DFT results

Compound; Space group; System; Theory; Result; observed
MgCd₅S₃Te₃; P3m1; -; PBEsol; atomic volume 29.1 Å³/atom; -
Cs₂NaYbCl₆; Fm-3m; -; r2SCAN; atomic volume 30.1 Å³/atom; -
L12-ordered CoPt₃; -; uudd state; PBEsol; ⟨d_NN⟩ 2.707 Å; -
RbErS₂; R-3m; -; PBEsol; atomic volume 26.1 Å³/atom; volume = 26.67 Å³/atom (293 K, diffraction)